Calculated properties

* MgZnSi2N4 (space group Pc): vdW-DF2 mean electron effective mass 0.35 m_e
* GeBi2Te4 (space group R-3m), at 8 GPa: r²SCAN+rVV10 volume 28.1 Å³/atom; vs observed: GeBi2Te4 (R-3m) at ambient pressure: volume 29.61 Å³/atom (diffraction)
* Ni3AlBi (space group P-6m2): MACE-MPA-0 (machine-learned potential) lowest optical phonon at the zone centre (negative if imaginary) 53.82 cm⁻¹
* monoclinic In2NbSbO8 (space group Cm, monoclinic): r²SCAN+D3(BJ) (remark: doubtful: it includes the strain energy of another functional's geometry) formation energy -2.03 eV/atom
* hexagonal EuAg5 (space group P6/mmm, hexagonal), +1% biaxial strain in the (0001) plane: PET-OMat-S (machine-learned potential) energy relative to the unstrained cell 1.210 meV/atom, mean in-plane stress, positive in tension 0.865 GPa
* trigonal PbZnSeTe (space group P3m1, trigonal): PET-MAD-S 1.6 (machine-learned potential) (remark: without LO-TO splitting) highest zone-center phonon frequency 184 cm-1
* CuIn4 (space group I4/mmm), +3% uniaxial strain along [100]: RPBE density of states within about 0.2 eV of the Fermi level 0.389 states/eV per atom
* rhombohedral Na2Hf3Cl8 (space group R3m, rhombohedral), +3% biaxial strain in the (11-20) plane: PBE0@PBE calculated smallest direct gap 1.709 eV